First-principles data

* TaSiC$_2$ (P3m1, No. 156), substitutional arsenic on the carbon site (site 5 of 6), 1 of 18 replaced: DFT-PBEsol substitution energy 0.93 eV
* matlockite-type calcium hydride bromide, 2D sheet, layer count 1: PBE+D3(BJ) height between the outermost atoms 5.324 Å, lattice constant a 3.785 Å
* CdMgSTe(11$\bar{2}$0) surface (P3m1, No. 156), film 4.3 angstroms in thickness: DFT-PBEsol mean distance to the nearest neighbour 2.486 Å, distance between the film's outermost nuclei 3.038 Å, shortest distance between two atoms 2.378 Å
* γ-HAlO$_2$ (Cmc2$_1$, No. 36): r2SCAN+rVV10 calculated band gap 6.12 eV
* BP (P63/mmc), sheet, 4 layers: DFT (LDA) ionization energy 5.38 eV
* GaInS$_2$Te (Imm2, No. 44): DFT-HSE06 calculated band gap 2.70 eV
* PbAu$_2$P$_2$ (Cmcm, No. 63), neutral gold antisite on the lead site, 30-atom simulation cell: LAK density of states within about 0.4 eV of the Fermi level 0.300 states/eV per atom
* WNbO$_4$(010) surface (Cmmm, No. 65), film 3.5 angstroms in thickness: DFT-PBEsol work function 5.09 eV
* AlSb (F-43m), (110) surface, 6.5 Å film: DFT-PBEsol surface energy 0.66 J/m²
* 4H-germanium(0001) surface, 20.0 Å layer with hydrogen surface passivation: HSEsol calculated band gap 0.58 eV
* BiP$_2$V$_3$C$_6$, 2D sheet: DFT (LDA) (remark: doubtful: the cell and its end members may not have kept one structure) energy of mixing from BiVC2 and PVC2 as such sheets -85.50 meV/atom
* ScBiSb$_2$Se$_2$Te$_4$, 2D sheet: DFT-PBEsol (remark: doubtful) ionization energy 5.54 eV
* ZrNa$_3$F$_8$ (Cmcm, No. 63), neutral zirconium antisite on the sodium site (site 2 of 2), 24-atom simulation cell: DFT-r2SCAN net spin moment of the cell 1 μB, largest spin moment on one atom 0.659 μB
* VZrF$_6$ (I4/mmm, No. 139), substitutional lanthanum on the zirconium site, 1 of 4 replaced: DFT-PBEsol substitution energy -0.72 eV
* ZrHfAs$_2$ (P$\bar{6}$m2, No. 187), substitutional antimony on the arsenic site (next to 3 Hf and 3 Zr), 6.25% Sb doping: DFT-PBE density of states within about 0.4 eV of the Fermi level 0.362 states/eV per atom
* boron monoarsenide (BAs) (P$\bar{6}$m2, No. 187), 2D sheet, layer count 1: rev-vdW-DF2 electron affinity 4.28 eV
* gallium monoselenide (GaSe), neutral selenium vacancy defect in a sheet, 64-atom supercell, Ga-rich conditions: DFT-r2SCAN (remark: doubtful: it includes the strain energy of another functional's geometry) formation energy 1.92 eV
* W$_4$CdZnMg$_2$O$_{16}$ (C2, No. 5): MACE-MPA-0 (machine-learned potential) shear modulus (Hill average) 51.99 GPa, Young's modulus (Hill average) 136.5 GPa, highest zone-centre vibration of the computed cell 851.8 cm⁻¹, energy of mixing from MgZnW2O8 and MgCdW2O8 in the P2 structure 4.709 meV/atom, Poisson's ratio (Hill average) 0.313, longitudinal speed of sound in a polycrystal 5.218 km/s
* Ga2SeS (P-3m1), sheet, 3 layers: PBE+D3(BJ) cleavage energy 0.31 J/m²
* Al$_2$Sn (P6$_2$22, No. 180): PBE+D3(BJ) density of states within about 0.2 eV of the Fermi level 0.463 states/eV per atom
* ZnMg$_2$Ba$_3$B$_3$O$_9$F$_3$ (R3, No. 146): vdW-DF-cx (remark: doubtful: it includes the strain energy of another functional's geometry) energy of mixing from BaZnBO3F and BaMgBO3F in the P-6 structure -1.266 meV/atom
* rhombohedral LaAlO$_3$ (R$\bar{3}$c, No. 167), neutral aluminum vacancy defect, 40-atom simulation cell: DFT-PBEsol calculated widest gap near the Fermi level 3.928 eV, calculated gap between filled and empty levels 0.000 eV; vs measured: undoped LaAlO3 (R-3c): band gap = 5.6 eV (single crystal, optical measurement)
* Bi5SbSeTe8, sheet: r2SCAN+D4 electron affinity 4.36 eV
* Al$_5$Mo (C2/c, No. 15), substitutional tin on the aluminum site (next to 10 Al and 2 Mo), 1 of 30 replaced: PET-MAD-S 1.6 (machine-learned potential) substitution energy 1.42 eV
* SnRb$_2$Br$_3$Cl$_3$ (Fmm2, No. 42), neutral chlorine self-interstitial, 36-atom simulation cell: r2SCAN+rVV10 net spin moment of the cell 1 μB, largest spin moment on one atom 0.470 μB
* zinc monosulfide (ZnS) (Cm, No. 8), neutral sulfur antisite on the zinc site (site 5 of 5), 30-atom supercell, Zn-rich conditions: PBEsol+D3 formation energy 5.22 eV
* Hg4ZnSe5 (R3m), (11-20) surface, 6.4 Å film: LAK (remark: doubtful: it includes the strain energy of another functional's geometry) surface energy 0.23 J/m²
* InCuAu$_2$ (P4/mmm, No. 123), neutral indium antisite on the gold site, (001)-oriented, in-plane biaxial strain of +1%, supercell size 32 atoms: DFT-PBE density of states within about 0.4 eV of the Fermi level 0.300 states/eV per atom
* Sn$_2$GeSiO$_8$ (Cmmm, No. 65): DFT-r2SCAN lattice constant a 6.347 Å, lattice constant b 6.481 Å, lattice constant c 6.004 Å
* VC (P-6m2), (11-20) surface, 9.8 Å film: DFT-r2SCAN (remark: doubtful) work function 4.22 eV; vs measured: VC (Fm-3m): work function = 3.85 eV (298 K)
* Ni$_2$FeMn(110) surface (Pmmm, No. 47), film 4.2 angstroms in thickness: DFT-PBE mean distance to the nearest neighbour 2.384 Å, distance between the film's outermost nuclei 2.463 Å, shortest distance between two atoms 2.348 Å
* Sn$_4$S$_5$Se$_3$ (Pm, No. 6): PBE+D3(BJ) hole mass (harmonic mean over directions) 0.645 m_e